Sr2RuH6 (Fm-3m, cubic) by DFT-r2SCAN -> calculated band gap 2.57 eV
Cs2PdP2 (Cmcm, orthorhombic) by DFT-HSE06 -> calculated band gap 1.50 eV
HgZn2F6 (Pbcn) by r2SCAN+rVV10, averaged at 300 K -> ⟨m_h*⟩ 14.80 m_0
hieratite (K2SiF6) by DFT-r2SCAN -> V/N 14.4 Å³/atom; vs experiment: volume = 14.99 Å³/atom (diffraction)